Computed values

AlTiMg$_{2}$B$_{8}$ in Pmmm, spin-orbit: if heavy; phonons alone in r2SCAN, at 300 K; resistivity due to electron-phonon scattering at room temperature 12.50 μΩ cm; electron mean free path λ at room temperature (r2SCAN, with any SOC correction) 18.1 nm
LiVO$_{3}$ (lithium metavanadate) in P2$_{1}$/c; DFT-HSE06; calculated bandgap 4.65 eV [experimental value: LiVO3 (C2/c): band gap 3.1 eV (powder, 295 K, diffuse reflectance)]
TaAg$_{3}$Te$_{4}$ in P$\bar{4}$3m; r2SCAN+rVV10; volumetric mass density 6.57 g/cc; signed distance to the hull of all other phases (positive above) 0 meV atom⁻¹; energy of cohesion 3.70 eV/atom
In$_{2}$BeTe$_{4}$ in I$\bar{4}$, (1 1 0)-oriented surface; DFT-r2SCAN (remark: may be polar); surface energy σ 0.42 J m-2
Si$_{2}$Te$_{3}$ (disilicon tritelluride) in P1, temperature: 600, bands: hse06, carriers: electrons, doping: 19; strained cells' stresses (r2SCAN+rVV10); longitudinal modulus M passed to AMSET 26 GPa
Pt$_{3}$V$_{2}$MgGe$_{3}$ in Imm2, gap: HSE06, wavelength: 365, period: 100, width: 30, height: 150; Meep, on r2SCAN with the gap of HSE06; wire-grid extinction ratio (ER) at λ = 365 nm 45.9 dB; pass-axis transmittance of the wire grid at 365 nm 61 %
Ge$_{5}$Te$_{4}$I in I4/mmm; r2SCAN+rVV10; signed spin polarisation of the current (majority +, minority −) 0.00 %; rms Fermi velocity 5.46 10⁵ m/s; ħω_p (minimum over directions) 3.01 eV; ρ × λ 20.5 10⁻¹⁶ Ω m²; best-axis ρλ product 17.6 10⁻¹⁶ Ω m²; resistivity times electron mean free path along the axis where the product is largest 30.7 10⁻¹⁶ Ω m²
Bi$_{8}$Cu$_{2}$LiSb in P3m1; r2SCAN+rVV10; signed distance to the hull of all other phases (positive above) 79 meV atom⁻¹
Ti$_{3}$Al$_{2}$MgO$_{10}$ in Cm, (0 1 0)-oriented surface; DFT-r2SCAN; surface energy σ 1.10 J m-2
Sc2InS4 in C2/m; DFT-r2SCAN; mean linear thermal expansion coefficient at room temperature within the full quasi-harmonic approximation (r2SCAN) 7.0 ppm/K; percentage of the positive CTE contribution offset by negative-Grüneisen modes at room temperature (r2SCAN) 28 %
WMo6 in R-3m, (11-26) surface; r2SCAN+D4; work function φ 3.87 eV
alpha-thorium disilicide, (1 1 0)-oriented surface; DFT-r2SCAN; surface energy σ 0.97 J m-2